[r²SCAN] cubic CaTiO3 in No. 221: mean atomic volume = 11.5 Å^3/atom; vs experiment: CaTiO3 (Pnma): volume = 11.17 Å³/atom (298 K, diffraction)